First-principles data

Crystal, Symmetry, Case, Method, Remark, Result, measured
ordered Sn0.5Ge0.5Se2, "Cmmm, No. 65", -, rSCAN, -, N(E) within ~0.2 eV of EF 0.358 states/eV per atom, -
ordered Ga0.5Al0.5P, "P-4m2, No. 115", "-2.4% biaxial strain in (100), no Poisson relaxation", GGA-PBEsol, without LO-TO splitting, highest optical phonon frequency at Γ 465 cm⁻¹, -
CuAu-ordered GaAs0.5Sb0.5, -, uniaxial strain ∥ [001]: +4.5%, LDA, -, volume per atom 25 A^3/atom, -
ordered Na0.5Li0.5Ta0.5Nb0.5O3, "R3, No. 146", (10-10) in-plane biaxial strain of -1%, PBE0@PBE, -, theoretical Eg^dir 5.777 eV, -
AlB2N3, "Cmc2_1, No. 36", -, HSE06+D3(BJ), -, theoretical electronic band gap 5.5 eV, -
LaTaO4, Cmc21, +1.5% biaxial strain in the (001) plane, GGA-PBE, -, longest O–neighbour distance in the first coordination sphere 2.077 angstrom; out-of-plane strain normal to (001) -1.217 %, -
Hg2Se3Te3Zn4, "P3m1, No. 156", +6.75% [11-20]/[0001] shear strain, SevenNet-l3i5 (machine-learned potential), without LO-TO splitting, highest optical phonon frequency at Γ 191 cm⁻¹, -
Ba3H7Re, "P6_3/mmc, No. 194", -, GGA-PBEsol, -, crystal density 5.131 g/cc; average nearest-neighbour interatomic distance 2.105 angstrom; unit-cell parameter a 5.740 angstrom; lattice parameter c 13.73 angstrom; Ba-site bond distance averaged over the first neighbor shell 2.788 angstrom, -
4H-silicon carbide, "P6_3mc, No. 186", uniaxial strain ∥ [1-100]: +2.4%, GGA-PBEsol, -, "lowest zone-centre optic mode frequency (negative when imaginary) 186.2 cm⁻¹; relative permittivity εr (electronic contribution, averaged over directions) 7.248", "unstrained SiC (4H, P63mc): electronic permittivity 6.78 (along c)"
Ge2Ni11Se4, "P4mm, No. 99", (001) in-plane biaxial strain of -1.2%, rev-vdW-DF2, -, volume per atom 14 A^3/atom, -
ordered MoSe1.75Te0.25, "Cm, No. 8", uniaxial strain ∥ [001]: +2%, r2SCAN+D3(BJ), -, mh* (harmonic average over directions) 0.939 m0; strain energy per atom 3.999 meV per atom; stress along the uniaxial loading direction (positive for tension) 3.114 GPa, -
germania, "Cc, No. 9", (001) in-plane biaxial strain of -0.75%, LDA, doubtful, mh* (harmonic average over directions) 4.205 m0, -
ZrSn3S8, R-3m, +0.75% biaxial strain in the (0001) plane, PET-OMat-S+D3(BJ) (machine-learned potential), -, strain energy per atom 0.800 meV per atom; mean biaxial stress (tension positive) 0.739 GPa, -
Br2CaH12O6, "P321, No. 150", uniaxial strain ∥ [0001]: +1%, HSE06@PBE, -, theoretical Eg^dir 5.519 eV, -
rock-salt MgS, Fm-3m, -, PBE+D3(BJ), -, total (electronic + ionic) dielectric constant 14, static permittivity 11 (rock salt)
GeO4W, "Pnna, No. 52", (010) in-plane biaxial strain of +1%, HSE06@PBE, -, theoretical electronic band gap 2.5 eV, -
FeBr3, R-3, -1.2% biaxial strain in the (0001) plane, rVV10, -, volume per atom 27 A^3/atom, -
NbO5W, "I4mm, No. 107", -, SevenNet-l3i5 (machine-learned potential), -, volume per atom 19 A^3/atom, -
S4Se2Sn3, "Cm, No. 8", (001) in-plane biaxial strain of -1.5%, r2SCAN+D3(BJ), -, theoretical Eg^dir 1.336 eV, -
ordered Si2.5Ge0.5N4, "Pm, No. 6", uniaxial strain ∥ [100]: +1.5%, GGA-PBEsol, -, strain energy per atom 1.786 meV per atom; stress along the uniaxial loading direction (positive for tension) 3.995 GPa, -
YBCO (YBa2Cu3O7), -, +1% uniaxial strain along [100], GGA-PBEsol, -, stress along the uniaxial loading direction (positive for tension) 1.323 GPa, -
IrNi2PdSi4, "Pm, No. 6", -, PET-OMat-S (machine-learned potential), -, lowest zone-centre optic mode frequency (negative when imaginary) 97.51 cm⁻¹, -
Mo2N3V, "P-3m1, No. 164", under an applied pressure of 1.5 GPa, GGA-PBEsol, -, unit-cell parameter a 2.811 angstrom; lattice parameter c 8.178 angstrom; crystal density 8.450 g/cc; average nearest-neighbour interatomic distance 2.100 angstrom, -
CrCuKN2, "P-4m2, No. 115", -, GGA-PBEsol, -, volume per atom 15 A^3/atom, -
vanadium ditelluride, -, "freestanding sheet, constrained to the CrTe2 lattice", LDA, -, workfunction 5.0 eV, -
cerium hexaboride, "Pm-3m, No. 221", uniaxial strain ∥ [111]: +0.5%, LDA, -, largest local magnetic moment (spin contribution) 0.582 Bohr magnetons, "unstrained CeB6 (CaB6 type, Pm-3m): ordered moment 0.7 μB (for Ce, 1.3 K)"
zirconium triselenide, "P2_1/m, No. 11", -, PBE+D3(BJ), -, N(E) within ~0.2 eV of EF 0.102 states/eV per atom, -
Br3NY2, "Ibam, No. 72", under an applied pressure of 3 GPa, GGA-PBEsol, -, electron band mass 0.96 m0, -
aluminium niobate, "P-4m2, No. 115", -, GGA-PBEsol, doubtful, mh* (harmonic average over directions) 1.061 m0, -
indium monosulfide, "I4/mcm, No. 140", uniaxial strain ∥ [110]: +2.25%, GGA-PBEsol, -, volume per atom 24 A^3/atom, unstrained InS (Pnnm): volume 23.29 Å³/atom (diffraction)
AlGa2LuS6, "R3, No. 146", (0001) in-plane biaxial strain of +1.5%, rev-vdW-DF2, -, mh* (harmonic average over directions) 0.813 m0, -
BaO4PbTi, "I4mm, No. 107", -, GGA-PBEsol, -, "crystal density 7.394 g/cc; average nearest-neighbour interatomic distance 2.153 angstrom; unit-cell parameter a 3.939 angstrom; lattice parameter c 13.21 angstrom; ⟨dNN⟩ (Pb site, 9-fold coordination) 2.735 angstrom", -